DFT results

crystal	space group	system	functional	remark	Debye temperature from elastic constants [K]	measured
NbHfC2	P4/mmm	-	r2SCAN	-	649.7	-
LiBi	P4/mmm	-	PBEsol	-	157.6	Debye temperature 133 K (calorimetric, T^3 term of low-temperature heat capacity in 1 kOe)
NaNO2	Imm2	-	PBEsol	-	327.6	Debye temperature 302 K (single crystal, calorimetric, specific heat below about 4 K)
hcp Ru	P6_3/mmc	at a pressure of 4.5 GPa	PBEsol	-	586.1	Ru (hexagonal, P63/mmc) at ambient pressure: Debye temperature 600 K
epsilon-ZrH2	I4/mmm	at 5 GPa	PBEsol	doubtful	415.5	-
PbS	P63/mmc	-	PBEsol	-	209.0	PbS (Fm-3m): Debye temperature 229 K (from elastic constants)
RuCuNb2	P4/mmm	-	PBEsol	-	322.6	-
ScSe	P63/mmc	-	PBEsol	-	395.9	-
GaInBP3	Imm2	-	PET-OMat-S (machine-learned potential)	-	424.5	-
hcp Pb	-	-	PBEsol	-	107.4	Pb (Fm-3m): Debye temperature 85 K (calorimetric, fit at T near theta/2)
AlInSb2	P-4m2	-	PBEsol	-	231.2	-
InAlP2	P3m1	-	PBEsol	-	369.7	-